According to r2SCAN, the (116) surface of CaPtAs (I41md) (ending in Pt over Ca) has a vacuum work function of 4.05 eV.
At the r2SCAN level, the (0001) surface of YAgSn (P63mc) (ending in half a plane of Y over Ag) shows a vacuum work function of 2.24 eV.
At the r2SCAN level, a (100)-oriented surface of SrCaPd2Sn4 intermetallic (Amm2) (half a plane of SrPd termination above Sn) shows a vacuum work function of 2.69 eV.
According to r2SCAN, a (10-11)-oriented surface of SrPd3Al2 intermetallic (P6/mmm) (half a plane of Al termination above Pd) has a vacuum work function of 4.20 eV.
According to r2SCAN, the (111) surface of Sc2PtZn (Fm-3m) (ending in Zn over Sc) has a vacuum work function of 4.10 eV.
According to r2SCAN, a (100)-oriented surface of Cu3Sn intermetallic (Pm-3m) (CuSn termination above 2 Cu) has a vacuum work function of 4.62 eV.
At the r2SCAN level, the (110) surface of PdSbSe (P213) (ending in Se over Pd2SbSe) shows a vacuum work function of 5.14 eV.
According to r2SCAN, the B2 YAu (100) surface (Pm-3m) (Y termination above Au) has a vacuum work function of 3.42 eV.
At the r2SCAN level, a (110)-oriented surface of magnesium zirconium nitride (MgZr3N) (Pm-3m) (MgZrN termination above 2 Zr) shows a vacuum work function of 3.02 eV.
At the r2SCAN level, a (110)-oriented surface of titanium vanadium carbide (Ti3VC3) (Cmcm) (V termination above TiC2) shows a vacuum work function of 2.92 eV.
According to r2SCAN, the (100) surface of La4ZnIn3 (P4/mmm) (ending in ZnIn3 over 4 La) has a vacuum work function of 4.16 eV.
At the r2SCAN level, a (0001)-oriented surface of lanthanum iridium boride (LaIr3B2) (P6/mmm) (half a plane of Ir termination above LaB2) shows a vacuum work function of 4.25 eV.
At the r2SCAN level, a (100)-oriented surface of platinum silicide (Pt6Si5) (P21/m) (Pt termination above Si and Pt) shows a vacuum work function of 4.60 eV.
According to r2SCAN, a (011)-oriented surface of Y4Ni3Cu intermetallic (Pmm2) (Y termination above Y, Ni and Ni) has a vacuum work function of 2.92 eV.
According to r2SCAN, the (100) surface of Heusler ScNi2Sn (Fm-3m) (ending in 2 Ni over ScSn) has a vacuum work function of 4.42 eV.
According to r2SCAN, the (10-10) surface of YbAgSi (P-62m) (ending in half a plane of Ag over YbAgSi) has a vacuum work function of 3.88 eV.
According to r2SCAN, the MgCu2-type BaRh2 (100) surface (half a plane of Rh termination above Ba) has a vacuum work function of 2.73 eV.
According to r2SCAN, a (-221)-oriented surface of vanadium sulfide (V7S8) (P-1) (V2S2 (out of V7S8) termination above V7S8) has a vacuum work function of 4.36 eV.
According to r2SCAN, the (111) surface of CoGa3 (P42/mnm) (ending in Ga over 2 Ga) has a vacuum work function of 4.37 eV.
According to r2SCAN, a (001)-oriented surface of Mg13Co intermetallic (C2/m) (Mg termination above 2 Mg) has a vacuum work function of 3.58 eV.
At the r2SCAN level, a (100)-oriented surface of zirconium copper silicide (Zr3Cu4Si4) (Immm) (Zr3Cu4Si4 termination above Zr3Cu4Si4) shows a vacuum work function of 4.56 eV.
According to r2SCAN, a (11-20)-oriented surface of Fe3Ni intermetallic (R-3m) (2 Fe termination above FeNi) has a vacuum work function of 4.79 eV.
According to r2SCAN, a (100)-oriented surface of niobium arsenide (Nb3As) (P42/n) (Nb termination above Nb and NbAs) has a vacuum work function of 3.63 eV.
At the r2SCAN level, a (10-11)-oriented surface of zirconium ruthenium antimonide (Zr2Ru3Sb2) (R3m) (Sb termination above Ru, Zr, Ru, Sb and Ru) shows a vacuum work function of 4.25 eV.
According to r2SCAN, a (001)-oriented surface of lanthanum gold silicide (LaAu2Si2) (I4/mmm) (half a plane of La termination above Si) has a vacuum work function of 2.80 eV.
In the lab, CoSi2 (Fm-3m) shows a work function of 4.77 eV (photoemission in ultrahigh vacuum). According to r2SCAN, the CaF2-type cobalt disilicide (110) surface (CoSi2 termination above CoSi2) has a vacuum work function of 4.97 eV.
According to r2SCAN, the B20 rhodium silicide (100) surface (RhSi termination above RhSi) has a vacuum work function of 4.55 eV.
At the r²SCAN+rVV10 level, the (101) surface of NdScSb (I4/mmm) (ending in half a plane of Nd over Sb) shows a vacuum work function of 3.38 eV.
At the r2SCAN level, the CsCl-type ScRh (110) surface (ScRh termination above ScRh) shows a vacuum work function of 3.98 eV.
According to r2SCAN, the SrCo2GeN (100) surface (Cmcm) (SrCo2GeN termination above SrCo2GeN) has a vacuum work function of 3.71 eV.
According to r2SCAN, a (101)-oriented surface of molybdenum platinum silicide (MoPt3Si4) (Pnma) (Pt (out of Pt2Si) termination above PtSi (out of Pt2Si) and Pt2Si2) has a vacuum work function of 4.94 eV.
At the r2SCAN level, a (101)-oriented surface of YbMo2Al4 intermetallic (I4/mmm) (2 Al termination above Mo) shows a vacuum work function of 4.63 eV.